{"formula": "orthorhombic TaRh2", "sg": "Immm", "xc": "r2SCAN", "E_f [eV atom⁻¹]": -0.45}
{"formula": "cubic MgTi2O4", "case": "(111) biaxial strain, ε∥ = -3.6%, ε⊥ = 0", "xc": "PET-OMat-S (machine-learned potential)", "E_strained − E_unstrained [meV per atom]": 33.28, "average in-plane stress (tensile positive) [GPa]": -14.36}
{"formula": "cubic RbBaP", "sg": "F-43m", "case": "constrained to the KBaP lattice", "xc": "WC", "median optical transition energy [eV]": 3.335}
{"formula": "rhombohedral Cu3Se2", "sg": "R32", "case": "(0001) biaxial strain, ε∥ = +3.6%, ε⊥ = 0", "xc": "AM05", "electronic density of states near the Fermi level (within about 0.2 eV) [states/eV per atom]": 0.842}
{"formula": "tetragonal Sc5Ag4Zn", "sg": "P4/mmm", "case": "uniaxial strain ∥ [110]: -3%", "xc": "r2SCAN", "average transverse strain [%]": 0.991}
{"formula": "TiNiCu4Al2", "sg": "Pmmm", "case": "+2% biaxial strain in the (010) plane", "xc": "optB86b-vdW", "electronic density of states near the Fermi level (within about 0.2 eV) [states/eV per atom]": 0.616}
{"formula": "orthorhombic Y3SiN", "sg": "Cmcm", "xc": "MS-B86bl", "remark": "doubtful: it includes the strain energy of another functional's geometry", "E_f [eV atom⁻¹]": -0.95}
{"formula": "orthorhombic ordered Hf0.5Ti1.5CN", "sg": "Pmmm", "case": "biaxially strained by +0.5% in the (001) plane", "xc": "r2SCAN", "maximum first-shell bond length around carbon [Å]": 2.236, "relative change in the (001) interplanar spacing [%]": -0.272}
{"formula": "tetragonal YSc2InN", "sg": "P4/mmm", "case": "biaxially strained by +1.5% in the (100) plane", "xc": "r2SCAN+rVV10", "electronic density of states near the Fermi level (within about 0.2 eV) [states/eV per atom]": 0.496}
{"formula": "cubic ReNi7", "sg": "Fm-3m", "xc": "SevenNet-0 (machine-learned potential)", "polycrystalline shear modulus in the Voigt-Reuss-Hill approximation [GPa]": 68.91, "Hill Young's modulus EH [GPa]": 187.9, "elastic constant C11 [GPa]": 281.2, "elastic constant C12 [GPa]": 203.1, "elastic constant C44 [GPa]": 100.7, "Voigt-Reuss-Hill Poisson ratio ν_VRH": 0.363}
{"formula": "tetragonal Ti5Se4", "sg": "I4/m", "case": "5 GPa", "xc": "HSE12", "calculated VBM–CBM gap [eV]": 0.00}
{"formula": "rhombohedral Cd4SnS2Se3", "sg": "R-3m", "xc": "PBEsol", "electronic density of states near the Fermi level (within about 0.2 eV) [states/eV per atom]": 0.127}
{"formula": "ZrNi2In5", "sg": "I4/mmm", "case": "+0.5% biaxial strain in the (001) plane", "xc": "LAK", "electronic density of states near the Fermi level (within about 0.2 eV) [states/eV per atom]": 0.363}
{"formula": "monoclinic BaIn4Bi2", "sg": "C2/m", "xc": "r2SCAN", "electronic density of states near the Fermi level (within about 0.2 eV) [states/eV per atom]": 0.501}
{"formula": "monoclinic Rb2Ge3Te5", "sg": "C2/m", "xc": "HSE06", "remark": "doubtful: the gap is so narrow that the bands may be inverted", "directional harmonic mean hole mass ⟨1/mh*⟩⁻¹ [m₀]": 0.537}
{"formula": "rhombohedral Y3B", "sg": "R-3m", "xc": "PBEsol", "E_f [eV atom⁻¹]": 0.11}
{"formula": "tetragonal La2Pd3CuIn4", "sg": "P-4m2", "xc": "PBEsol", "electronic density of states near the Fermi level (within about 0.2 eV) [states/eV per atom]": 0.672}
{"formula": "rhombohedral RuCoSi4", "sg": "R-3m", "case": "10 GPa", "xc": "PBEsol", "volume per atom [Å³ per atom]": 13.0}
{"formula": "WCrO6", "case": "ultrathin sheet", "xc": "r2SCAN", "remark": "doubtful", "calculated VBM–CBM gap [eV]": 0.98}
{"formula": "AsCl3", "sg": "R-3", "case": "at 2 GPa", "xc": "GW (G₀W₀@PBE)", "calculated VBM–CBM gap [eV]": 5.60}
{"formula": "orthorhombic Ru4Co2PdNi", "sg": "Amm2", "xc": "LDA", "net spin moment [μB per atom]": 0.37}
{"formula": "orthorhombic La2BiTe", "sg": "Cmme", "xc": "HSE06", "volume per atom [Å³ per atom]": 35.1}
{"formula": "rhombohedral Al5N2As3", "sg": "R3m", "xc": "r2SCAN", "density ρ [g/cm3]": 3.698, "nearest-neighbor distance averaged over all atoms [Å]": 2.138, "unit-cell parameter a [Å]": 3.648, "c [Å]": 45.32, "average distance from the Al site to the atoms in its nearest-neighbour shell [Å]": 2.253}
{"formula": "trigonal Ca2PdAu3In2", "sg": "P3m1", "case": "biaxially strained by +1% in the (0001) plane", "xc": "vdW-DF", "electronic density of states near the Fermi level (within about 0.2 eV) [states/eV per atom]": 0.467}
{"formula": "monoclinic BiAs3Se6", "sg": "P21/m", "case": "(001) biaxial strain, ε∥ = +1.5%, ε⊥ = 0", "xc": "PET-MAD-S 1.6 (machine-learned potential)", "E_strained − E_unstrained [meV per atom]": 2.440, "average in-plane stress (tensile positive) [GPa]": 0.919}
{"formula": "CSe2", "sg": "P42/mnm", "case": "at 3 GPa", "xc": "rVV10", "electron effective mass m* [m₀]": 0.58}
{"formula": "GeSe", "sg": "I4/mmm", "xc": "HSE06", "remark": "doubtful", "calculated lowest direct bandgap [eV]": 1.254, "lab value": "GeSe (Pnma): smallest direct gap = 1.15 eV (single crystal, room-temperature absorption)"}
{"formula": "cubic CaF2", "case": "biaxially strained by +3% in the (110) plane", "xc": "r2SCAN", "directional harmonic mean hole mass ⟨1/mh*⟩⁻¹ [m₀]": 2.034, "E_strained − E_unstrained [meV per atom]": 10.83, "average in-plane stress (tensile positive) [GPa]": 4.138}
{"formula": "tetragonal U2RuGa8", "sg": "P4/mmm", "case": "uniaxial strain ∥ [001]: +0.8%", "xc": "r2SCAN", "remark": "not the ground state", "electronic density of states near the Fermi level (within about 0.4 eV) [states/eV per atom]": 0.528, "DOS spin polarization near EF [%]": 19.72}
{"formula": "Ca2In", "sg": "Cmc21", "xc": "MACE-MPA-0 (machine-learned potential)", "remark": "doubtful: it relaxed to a cell whose proportions differ from the given one's by over 8%", "volume per atom [Å³ per atom]": 34.1, "lab value": "Ca2In (Pnma): volume = 32.53 Å³/atom (diffraction)"}
{"formula": "trigonal ZrO2", "sg": "P3121", "case": "constrained to the TiO2 lattice", "xc": "AM05+U", "directional harmonic mean hole mass ⟨1/mh*⟩⁻¹ [m₀]": 3.034}
{"formula": "rock-salt HfC", "sg": "Fm-3m", "xc": "LDA", "volume per atom [Å³ per atom]": 12.0}